{"formula": "Cu2ZnSnSe2S2", "sg": "Cmm2", "xc": "r2SCAN meta-GGA", "average volume per atom [Å³/atom]": 21}
{"formula": "NaTaOCl4", "sg": "C2", "xc": "SevenNet-0+D3(BJ) (machine-learned potential)", "average volume per atom [Å³/atom]": 22}
{"formula": "ordered Sn0.5Ge0.5O2", "sg": "Cmmm", "xc": "r2SCAN meta-GGA", "average volume per atom [Å³/atom]": 11}
{"formula": "CsK2BiF6", "sg": "R3", "xc": "r2SCAN meta-GGA", "average volume per atom [Å³/atom]": 21}
{"formula": "A15 V3Ge", "sg": "Pm-3n", "case": "-1.2% uniaxial strain along [110]", "xc": "HISS", "average volume per atom [Å³/atom]": 13, "measured": "unstrained V3Ge (Pm-3n): volume 13.65 Å³/atom (diffraction)"}
{"formula": "ScIrGa", "sg": "P-6m2", "xc": "r2SCAN meta-GGA", "average volume per atom [Å³/atom]": 17}
{"formula": "In2ZrF6", "sg": "C2/m", "case": "[100] axis strained uniaxially by -2%", "xc": "PET-MAD-S 1.6 (machine-learned potential)", "average volume per atom [Å³/atom]": 19}
{"formula": "BaPdZn2", "sg": "R-3m", "case": "+3.6% (0001) biaxial strain", "xc": "DFT-LDA", "average volume per atom [Å³/atom]": 24}
{"formula": "Ga3PSb2", "sg": "I-4m2", "xc": "MACE-MPA-0 (machine-learned potential)", "average volume per atom [Å³/atom]": 26}
{"formula": "HfPb", "sg": "Cmcm", "xc": "N12", "average volume per atom [Å³/atom]": 24}
{"formula": "In4AsP2Te", "sg": "Cmmm", "xc": "r2SCAN meta-GGA", "average volume per atom [Å³/atom]": 23}
{"formula": "Sn5Ge4Pb3", "sg": "P3m1", "xc": "SCAN+rVV10", "average volume per atom [Å³/atom]": 32}